Calculations on Cu<sub>4</sub>TlIn<sub>3</sub>Te<sub>8</sub> [No. 5] with HSE06 yield a calculated electronic band gap of 0.50 eV. With HSE06, we obtain for the (010) surface of In<sub>2</sub>MnZr<sub>2</sub>S<sub>6</sub> [No. 12] (16.3 Å slab) (remark: not the ground state) a calculated electronic band gap of 1.20 eV. Calculations on AgBS2 [C2/c] with PBEsol yield a calculated electronic band gap of 1.42 eV. With HSE12, we obtain for MgNi<sub>4</sub>P<sub>2</sub> [No. 166] a calculated electronic band gap of 0.00 eV. With PBEsol, we obtain for the (100) surface of RhCo<sub>8</sub> [No. 139] (14.9 Å slab) a calculated electronic band gap of 0.00 eV. Calculations on Zn<sub>2</sub>Cr<sub>3</sub>O<sub>8</sub> [No. 12] with rMS-RPBEl yield a calculated electronic band gap of 0.00 eV. With PBEsol+DMFT, we obtain for the (010) surface of Y<sub>2</sub>Cu<sub>2</sub>O<sub>5</sub> [No. 12] (3.9 Å slab) a calculated electronic band gap of 1.92 eV. Calculations on the (10-11) surface of TaW<sub>2</sub>Mo<sub>2</sub> [No. 166] (11.2 Å slab) with PBEsol yield a calculated electronic band gap of 0.00 eV. With LDA, we obtain for ReO3-type calcium zirconium hexafluoride a calculated electronic band gap of 6.96 eV. With MS-PBEl, we obtain for Au<sub>3</sub>Ag<sub>3</sub>Al<sub>2</sub> [No. 189] a calculated electronic band gap of 0.00 eV. Calculations on the (101) surface of BaCaSb [P4/nmm] (12.9 Å film) with r²SCAN yield a calculated electronic band gap of 0.00 eV. With HISS, we obtain for sodium cyanamide (Na<sub>2</sub>CN<sub>2</sub>) [No. 12] a calculated electronic band gap of 4.87 eV. With HSE06+D3(BJ), we obtain for 1T-tantalum(IV) telluride [No. 164] a calculated electronic band gap of 0.00 eV. Measurements on TaTe2 (C2/m) find a band gap of 0 eV (metallic, no gap). Calculations on the (101) surface of PdAgSn<sub>4</sub> [No. 123] (11.4 Å slab) with r²SCAN yield a calculated electronic band gap of 0.00 eV. Calculations on the (010) surface of LiFePb<sub>2</sub>O<sub>6</sub> [No. 15] (7.9 Å slab) with HSE06 (remark: not the ground state; doubtful) yield a calculated electronic band gap of 0.50 eV. With PBEsol, we obtain for the (100) surface of RhPt<sub>2</sub>B [No. 59] (4.2 Å slab) a calculated electronic band gap of 0.00 eV. Calculations on a (110) surface slab of BaInTaO<sub>5</sub> (about 11 Å thick, orientation given in the ordered crystal's axes, with lead in place of the outermost barium) with r²SCAN yield a calculated electronic band gap of 3.28 eV. Calculations on the (001) surface of Ba<sub>3</sub>Ga<sub>2</sub>Si<sub>4</sub> [No. 12] (8.8 Å slab) with PBEsol yield a calculated electronic band gap of 0.00 eV. With HISS, we obtain for the (010) surface of barium metavanadate (BaV<sub>2</sub>O<sub>6</sub>) [No. 12] (5.6 Å slab) a calculated electronic band gap of 5.42 eV. Calculations on W<sub>2</sub>Pd<sub>12</sub>InGa [No. 139] with r2SCAN-L yield a calculated electronic band gap of 0.00 eV. Calculations on Mg4AlSn [P4/mmm] with vdW-DF-C09 yield a calculated electronic band gap of 0.00 eV. Calculations on PrCd<sub>2</sub> [No. 191] with HSE06 yield a calculated electronic band gap of 0.00 eV. Calculations on BaLaPd<sub>2</sub>Sb<sub>2</sub> [No. 164] with HSE06 yield a calculated electronic band gap of 0.00 eV. Calculations on a (100) surface slab of BaMnCoP<sub>2</sub> (around 8 angstroms thick, outermost manganese swapped out for copper) with r²SCAN (remark: doubtful) yield a calculated electronic band gap of 0.00 eV. With GAM, we obtain for Sc<sub>3</sub>RuPt<sub>2</sub> [No. 164] a calculated electronic band gap of 0.00 eV. Calculations on a (10-10) film of Y3PtIn3Sn2 (about 13 Å thick (on the ordered crystal's own axes), with Pb for the outermost Sn) with HSE12s+SOC yield a calculated electronic band gap of 0.00 eV. Calculations on K<sub>2</sub>CdSnS<sub>4</sub> [No. 82] with HSE06 yield a calculated electronic band gap of 2.98 eV. When K2CdSnS4 (monoclinic) is measured, the band gap is 2.2 eV. With HSE06, we obtain for the (010) surface of HfZr2Cr2N5 [C2/m] (8.9 Å film) a calculated electronic band gap of 0.00 eV. Calculations on a (11-20) surface slab of In<sub>4</sub>P<sub>3</sub>As (~10 Å thick ({110} of the parent cubic lattice)) with HSE06 yield a calculated electronic band gap of 1.59 eV. Calculations on Sc2CuGa2 [P4/mbm] with HSE12s yield a calculated electronic band gap of 0.00 eV. With M05-2X, we obtain for wurtzite indium(III) phosphide a calculated electronic band gap of 3.41 eV. Experiment gives InP (P63mc) a band gap of 1.42 eV (nanostructure, 300 K, photoluminescence). With r²SCAN, we obtain for SrCa<sub>2</sub>Ga<sub>9</sub> [No. 166] a calculated electronic band gap of 0.00 eV.